{"compound": "Ni6Cu2Sn4BiSb", "space_group": "P1", "method": "PET-OMat-S (machine-learned potential)", "energy of formation [eV per atom]": -0.09}
{"compound": "rhombohedral PtMo2Te3Se3", "space_group": "No. 146", "method": "PBEsol+DMFT", "largest lasting moment of a d shell in the paramagnet [μB]": 0.864, "largest instantaneous moment of a d shell [μB]": 2.051, "mass enhancement of the quasiparticles": 1.681}
{"compound": "monoclinic Y4Au4SiGe3", "space_group": "No. 8", "system": "-2.4% biaxial strain in the (010) plane", "method": "r2SCAN meta-GGA", "longest distance from Si to its first shell of neighbours [Å]": 2.552, "strain normal to the (010) plane [%]": 2.163}
{"compound": "tetragonal MoCo4Al5", "space_group": "No. 123", "system": "-2% biaxial strain in the (100) plane", "method": "GGA-PBEsol", "volume [Å³ per atom]": 11.8}
{"compound": "Ti4TaC5", "space_group": "I4/m", "system": "at 10 GPa", "method": "HSE06 hybrid DFT", "volume [Å³ per atom]": 9.9}
{"compound": "monoclinic FeHgO", "space_group": "No. 12", "system": "spins alternating (010) planes", "method": "GGA-PBEsol", "net moment [μB per atom]": 0.00}
{"compound": "trigonal Hf4ZrS8Te2", "space_group": "No. 156", "method": "rVV10", "density of states within about 0.4 eV of the Fermi level [states/eV per atom]": 0.257, "shear modulus (Hill average) [GPa]": 22.26, "Young's modulus (Hill average) [GPa]": 55.48, "elastic constant C11 [GPa]": 115.0, "elastic constant C12 [GPa]": 24.48, "elastic constant C13 [GPa]": 11.89}
{"compound": "tetragonal Pt2CoAl4", "space_group": "No. 123", "method": "MACE-MPA-0 (machine-learned potential)", "elastic constant C44 [GPa]": 69.86, "Poisson's ratio (Hill average)": 0.348, "longitudinal speed of sound in a polycrystal [km/s]": 5.071, "transverse speed of sound in a polycrystal [km/s]": 2.446, "elastic Debye temperature [K]": 332.2}
{"compound": "hexagonal Zr3Mo3Ge2Si", "space_group": "No. 189", "system": "on the lattice of Zr3Ru3Ge2Si", "method": "r2SCAN meta-GGA", "density of states within about 0.2 eV of the Fermi level [states/eV per atom]": 0.992}
{"compound": "tetragonal Ba3Ni2O6", "space_group": "No. 139", "system": "-2.4% biaxial strain in the (100) plane, other dimensions held", "method": "GGA-PBEsol", "net moment [μB per atom]": 0.14}
{"compound": "trigonal Ga3B5N7P", "space_group": "No. 156", "method": "r2SCAN meta-GGA", "mean electron mass [electron masses]": 0.87}
{"compound": "CsPdC2N2Br", "space_group": "I4/mmm", "system": "at 2 GPa", "method": "HSE06 hybrid DFT", "lattice constant a [Å]": 7.160, "lattice constant c [Å]": 12.82, "density [g/cm³]": 3.752, "mean distance to the nearest neighbour [Å]": 1.907, "shortest distance from C to its first shell of neighbours [Å]": 1.154, "longest distance from C to its first shell of neighbours [Å]": 1.154}
{"compound": "cubic C4H12Br4FeAs", "space_group": "No. 216", "system": "at 3 GPa", "method": "r2SCAN+rVV10", "remark": "doubtful", "mean electron mass [electron masses]": 5.80}
{"compound": "tetragonal Mg4LaGe3", "space_group": "No. 123", "method": "PET-OMat-S (machine-learned potential)", "energy of formation [eV per atom]": -0.42}
{"compound": "trigonal Ta3Nb2CrC6", "space_group": "No. 156", "system": "-3% uniaxial strain along [1-100]", "method": "r2SCAN meta-GGA", "density of states within about 0.4 eV of the Fermi level [states/eV per atom]": 0.308, "spin polarisation near the Fermi level [%]": 1.41, "largest spin moment on one atom [μB]": 2.131}
{"compound": "tetragonal Li2BaSiO4 (barium lithium orthosilicate)", "space_group": "No. 121", "system": "-2% biaxial strain in the (100) plane", "method": "B3PW91", "calculated smallest direct gap [eV]": 6.886, "median energy of the optical transitions [eV]": 13.19}
{"compound": "monoclinic Ca5P8", "space_group": "No. 12", "system": "+2% biaxial strain in the (001) plane, other dimensions held", "method": "GGA-PBEsol", "mean electron mass [electron masses]": 0.49}
{"compound": "cubic perovskite lead hafnium oxide", "method": "MACE-MPA-0 (machine-learned potential)", "volume [Å³ per atom]": 14.4, "expt.": "PbHfO3 (Pbam): volume 14.12 Å³/atom (diffraction)"}
{"compound": "rhombohedral Zr6O3N", "space_group": "No. 155", "system": "R32 order with 50% unlike pairs", "method": "GGA-PBEsol", "volume [Å³ per atom]": 14.1}
{"compound": "tetragonal BaVS2H", "space_group": "No. 123", "method": "GGA-PBEsol", "volume [Å³ per atom]": 18.0}
{"compound": "triclinic Mg2CdAs2O8", "space_group": "No. 2", "method": "GGA-PBEsol", "remark": "doubtful", "hole mass (harmonic mean over directions) [m_e]": 3.380}
{"compound": "monoclinic Y2Mn2Ga2B", "space_group": "No. 12", "system": "-0.5% biaxial strain in the (100) plane", "method": "AM05", "density of states within about 0.2 eV of the Fermi level [states/eV per atom]": 0.612}
{"compound": "orthorhombic BaSrPb4O6", "space_group": "No. 38", "method": "GGA-PBEsol", "energy of formation [eV per atom]": -1.68}
{"compound": "C4H10Cl2N10Zn", "space_group": "C2/c", "system": "+3.6% biaxial strain in the (001) plane, other dimensions held", "method": "r2SCAN+D3(BJ)", "calculated band gap [eV]": 4.69}